DFT results

* InGaAlS3 (Cm): optB88-vdW (remark: doubtful: it includes the strain energy of another functional's geometry) formation energy -0.85 eV per atom
* Ca2Pd3AgGa4 (P-4m2, No. 115): DFT-LDA (remark: doubtful: it includes the strain energy of another functional's geometry) formation energy -0.64 eV per atom
* fluorite-type PtAl2: MACE-MPA-0 (machine-learned potential) formation energy -0.90 eV per atom; vs experiment: formation enthalpy -252 kJ/mol (quoted from the de Boer and Pretorius compilations)
* Mg2Cd3ZnS6 (P2/m, No. 10): r2SCAN meta-GGA formation energy -0.99 eV per atom
* Ga2B2N3Sb (R3m, No. 160): r2SCAN+rVV10 formation energy -0.38 eV per atom
* Ba6Bi3Se2 (I4/mmm, No. 139): r2SCAN meta-GGA formation energy -1.40 eV per atom
* CsTaBr6 (C2/m): DFT-LDA (remark: doubtful: it includes the strain energy of another functional's geometry) formation energy -1.44 eV per atom
* Ge7Si4C3 (R3m): BEEF-vdW (remark: doubtful: it includes the strain energy of another functional's geometry) formation energy 0.42 eV per atom
* MnIrCoPb (F-43m, No. 216): RPA@PBEsol (remark: doubtful: it includes the strain energy of another functional's geometry) formation energy 0.09 eV per atom
* SrRuFeO6 (P-31m, No. 162): DFT (PBEsol) (remark: not the ground state) formation energy -1.57 eV per atom
* WAs2 (Cmc21, No. 36): RPA@r2SCAN formation energy -0.06 eV per atom
* Sr2Ti2SnO8 (C2/m, No. 12): SevenNet-0 (machine-learned potential) formation energy -2.80 eV per atom